{"formula": "Hf8Ru3Au", "sg": "P4/mmm", "xc": "PBEsol", "elastic stiffness constant C44 [GPa]": 82.84, "Poisson's ratio from the Hill-averaged bulk and shear moduli": 0.291, "longitudinal wave velocity of the polycrystalline aggregate [km/s]": 4.237, "S-wave velocity of the polycrystalline material [km/s]": 2.300, "elastic Debye temperature θD [K]": 289.1}
{"formula": "rhombohedral Zr₂GaB", "sg": "R3̄m", "case": "under biaxial strain of -1% in the (112̄0) plane", "xc": "MS0", "electronic DOS in a window of about ±0.2 eV centered on the Fermi energy [states/eV per atom]": 0.425, "⟨vF⟩ [10⁵ m/s]": 5.132}
{"formula": "monoclinic Ba₃CaLa₂N₄", "sg": "Pm", "case": "under 1.5 GPa pressure", "xc": "BEEF-vdW", "theoretical band-gap energy [eV]": 0.0}
{"formula": "MnAl", "sg": "Pm-3m", "case": "+1.6% biaxial strain in the (001) plane", "xc": "PBEsol", "electronic DOS in a window of about ±0.2 eV centered on the Fermi energy [states/eV per atom]": 0.972, "⟨vF⟩ [10⁵ m/s]": 2.775, "spin polarization near the Fermi level [%]": -80.69, "max. atomic spin moment ms [μ_B]": 1.842, "ΔE vs. the undeformed cell [meV/atom]": -0.423, "mean in-plane stress σ∥ (positive = tensile) [GPa]": 0.618, "experiment": "unstrained MnAl (τ, P4/mmm): ordered moment = 1.94 μB (for Mn)"}
{"formula": "rhombohedral SiAs", "sg": "R3m", "xc": "r2SCAN+D3(BJ)", "theoretical lowest direct bandgap [eV]": 1.973, "experiment": "SiAs (C2/m): band gap = 1.45 eV (powder, diffuse reflectance)"}
{"formula": "monoclinic Cu₂ZnGeTe₃Se", "sg": "Cm", "case": "ordering with Cm symmetry, 50% of pairs unlike", "xc": "HSE12s", "theoretical band-gap energy [eV]": 0.4}
{"formula": "rhombohedral MgSnBr₆", "sg": "R3̄", "xc": "HSE06", "formation energy per atom [eV/atom]": -1.0}
{"formula": "trigonal Cd₅ZnS₃Se₃", "sg": "P3m1", "case": "under biaxial strain of -1.5% in the (101̄0) plane", "xc": "PBEsol", "electron effective mass m* [m₀]": 0.09}
{"formula": "ZnSe", "sg": "P63mc", "case": "-2.4% uniaxial strain along [11-20]", "xc": "Stillinger-Weber (force field)", "cell volume per atom [Å³/atom]": 23, "experiment": "unstrained ZnSe (F-43m): volume = 22.55 Å³/atom (diffraction)"}
{"formula": "trigonal CsMnVCl₆", "sg": "P312", "xc": "r2SCAN", "electronic DOS in a window of about ±0.2 eV centered on the Fermi energy [states/eV per atom]": 0.630, "spin polarization near the Fermi level [%]": 100, "max. atomic spin moment ms [μ_B]": 4.457}
{"formula": "monoclinic C₆H₆S₆", "sg": "P2₁/c", "case": "under 4.5 GPa pressure", "xc": "rVV10", "theoretical band-gap energy [eV]": 2.0}
{"formula": "monoclinic Ga₃Al₂N₃Sb₂", "sg": "Cm", "xc": "TPSS", "electronic DOS in a window of about ±0.2 eV centered on the Fermi energy [states/eV per atom]": 0.103}
{"formula": "tetragonal Zr₃Ru₂Cu", "sg": "P4/mmm", "xc": "MACE-MPA-0 (machine-learned potential)", "Hill shear modulus [GPa]": 46.36, "Young's modulus E in the Hill approximation [GPa]": 125.9, "elastic stiffness constant C11 [GPa]": 227.2, "elastic stiffness constant C12 [GPa]": 104.7, "elastic stiffness constant C13 [GPa]": 114.2, "elastic stiffness constant C33 [GPa]": 206.1}
{"formula": "orthorhombic TaNb₅Mo₆", "sg": "Immm", "case": "under biaxial strain of +3% in the (100) plane", "xc": "PBEsol", "theoretical band-gap energy [eV]": 0.0}
{"formula": "orthorhombic CO₂", "sg": "Pbcn", "case": "under biaxial strain of -2.25% in the (100) plane, other dimensions fixed", "xc": "PET-MAD-S 1.6+D3(BJ) (machine-learned potential)", "minimum optical phonon frequency ω_min at the Γ point (imaginary modes negative) [cm⁻¹]": -27.75}
{"formula": "orthorhombic PbSiO₃", "sg": "Pmmn", "case": "in the unit cell of PbCO₃", "xc": "r2SCAN+rVV10", "threshold energy for strong absorption (10 per micrometer) [eV]": 4.237, "reflectivity R(λ = 589 nm) [%]": 15.04, "n at 589 nm": 2.267, "extinction coefficient k at 589 nm": 0.000, "n at 193 nm": 2.401, "extinction coefficient k at 193 nm": 1.298, "experiment": "unstrained PbSiO3 (monoclinic): refractive index = 1.961 (at 589 nm, single value)"}
{"formula": "rhombohedral Sc₂SeTe₂", "sg": "R3m", "case": "under biaxial strain of +2.4% in the (0001) plane", "xc": "OFR2", "theoretical lowest direct bandgap [eV]": 1.227}
{"formula": "monoclinic NiMo₂Si₂", "sg": "C2/m", "case": "+2% axial strain in the [001] direction", "xc": "LDA", "electronic DOS in a window of about ±0.2 eV centered on the Fermi energy [states/eV per atom]": 0.487}
{"formula": "cubic Ag₇Cd", "sg": "Fm3̄m", "xc": "r2SCAN", "remark": "doubtful", "S-wave velocity of the polycrystalline material [km/s]": 1.330, "elastic Debye temperature θD [K]": 172.7}
{"formula": "cubic CoAl", "sg": "P2₁3", "xc": "EAM (force field)", "cell volume per atom [Å³/atom]": 11}
{"formula": "Mg3La3IrPd2", "sg": "P-62m", "xc": "PBEsol", "cell volume per atom [Å³/atom]": 23}
{"formula": "tetragonal Pd₂Ge", "sg": "I4/mmm", "xc": "PET-MAD-S 1.6 (machine-learned potential)", "remark": "doubtful: it relaxed to a cell whose proportions differ from the given one's by over 8%", "compression modulus [GPa]": 139}
{"formula": "monoclinic GeSi₇", "sg": "Cm", "case": "under biaxial strain of +1.6% in the (010) plane", "xc": "GFN1-xTB (tight binding)", "cell volume per atom [Å³/atom]": 23}
{"formula": "ZrTaGaC", "sg": "P-3m1", "case": "P-3m1 order with 17% unlike pairs", "xc": "r2SCAN", "remark": "doubtful", "configurational energy relative to the ordered P3̄m1 structure containing 0% unlike pairs [meV/atom]": -18.48}
{"formula": "monoclinic Be₂Si₂P₃As", "sg": "C2", "xc": "r2SCAN", "a-axis lattice constant [Å]": 11.52, "length of lattice vector b [Å]": 5.167, "c-axis lattice parameter [Å]": 5.173, "density [g/cc]": 2.919, "avg. NN distance rNN [Å]": 2.203, "conventional unit cell angle β [°]": 116.5}
{"formula": "ScBiO4", "sg": "Cmmm", "xc": "vdW-DF3-opt1", "remark": "doubtful: the gap is so narrow that the bands may be crossed or inverted", "theoretical band-gap energy [eV]": 0.1}
{"formula": "hexagonal MoCu₃", "sg": "P6₃/mmc", "xc": "PBEsol", "formation energy per atom [eV/atom]": 0.3}
{"formula": "monoclinic C₄H₁₀F₄GeS₂", "sg": "P2₁/c", "case": "under 4.5 GPa pressure", "xc": "HSE06+D3(BJ)", "theoretical band-gap energy [eV]": 6.1}
{"formula": "rock-salt KS", "xc": "rSCAN", "remark": "doubtful: it includes the strain energy of another functional's geometry", "total-energy difference E − E_P6̄2m [meV/atom]": 691.4}
{"formula": "rhombohedral Zn₃InBiSe₆", "sg": "R3", "case": "in the unit cell of Zn₃TlInSe₆", "xc": "vdW-DF2", "hole effective mass mh* harmonically averaged over directions [m₀]": 0.673}
{"formula": "cubic HfRuNi₄", "sg": "F4̄3m", "xc": "MS1", "electronic DOS in a window of about ±0.2 eV centered on the Fermi energy [states/eV per atom]": 0.932, "spin polarization near the Fermi level [%]": -55.73, "max. atomic spin moment ms [μ_B]": 0.606}
{"formula": "rhombohedral CoRu", "sg": "R3̄m", "case": "under 9 GPa pressure", "xc": "r2SCAN", "electronic DOS in a window of about ±0.2 eV centered on the Fermi energy [states/eV per atom]": 1.259, "⟨vF⟩ [10⁵ m/s]": 4.304}